{"formula": "CaPd5", "sg": "P6/mmm", "xc": "PET-OMAD-S (machine-learned potential)", "bulk modulus [GPa]": 135}
{"formula": "TiSiC2", "sg": "R3m", "xc": "PBEsol", "energy of formation [eV/atom]": 0.27}
{"formula": "HfF2", "sg": "I4/mmm", "xc": "r²SCAN", "energy of formation [eV/atom]": -2.43}
{"formula": "RbICl2 (rubidium dichloroiodate)", "sg": "R-3m", "xc": "r²SCAN", "energy of formation [eV/atom]": -1.30, "measured": "RbICl2 (Pnma): formation enthalpy -491.3 kJ/mol, or -1.273 eV/atom (powder, reaction calorimetry with aqueous silver nitrate)"}
{"formula": "ZnCu", "sg": "Pmma", "xc": "PBEsol", "phonon-limited resistivity at 300 K [μΩ cm]": 3.6, "measured": "ZnCu (Pm-3m): resistivity 5 μΩ cm"}
{"formula": "LiAlSi", "sg": "F-43m", "xc": "PBEsol", "volume [Å³/atom]": 17.2, "measured": "volume 17.38 Å³/atom (diffraction)"}
{"formula": "B2 YCu", "xc": "PET-OMAD-S (machine-learned potential)", "remark": "without LO-TO splitting", "top optical phonon [cm-1]": 145}
{"formula": "TiSiO4 (titanium orthosilicate)", "sg": "F-43m", "xc": "LDA", "shear modulus (Hill average) [GPa]": 25.62, "Young's modulus (Hill average) [GPa]": 71.85, "Poisson's ratio (Hill average)": 0.402, "longitudinal speed of sound in a polycrystal [km/s]": 9.052, "transverse speed of sound in a polycrystal [km/s]": 3.665}
{"formula": "W (wolfram)", "sg": "Im-3m", "xc": "PET-OMAD-S (machine-learned potential)", "shear modulus (Hill average) [GPa]": 118.9, "Young's modulus (Hill average) [GPa]": 314.4, "elastic constant C11 [GPa]": 439.1, "elastic constant C12 [GPa]": 222.5, "elastic constant C44 [GPa]": 126.6, "highest zone-centre vibration of the computed cell [cm⁻¹]": 173.7, "measured": "shear modulus 150 GPa, Young's modulus 415 GPa (polycrystal, annealed, 99.5 wt% W), C11 501 GPa (cubic, single crystal, 293 K), C12 198 GPa (bcc), C44 160 GPa (bcc)"}
{"formula": "zincblende indium monophosphide", "sg": "F-43m", "case": "+1.5% equibiaxial strain in (111), other strain components zero", "xc": "HSE06@PBE", "computed band gap [eV]": 1.07, "measured": "unstrained InP (cubic (-43m), F-43m): band gap 1.35 eV"}
{"formula": "K3AuO", "sg": "Pm-3m", "case": "-1% biaxial strain in the (001) plane", "xc": "PBEsol", "computed smallest direct gap [eV]": 0.488}
{"formula": "Mo2SbP", "sg": "P-6m2", "case": "on the lattice of Mo2AsP", "xc": "LDA", "density of states within about 0.2 eV of the Fermi level [states/eV per atom]": 0.464, "mean Fermi velocity [10⁵ m/s]": 5.669}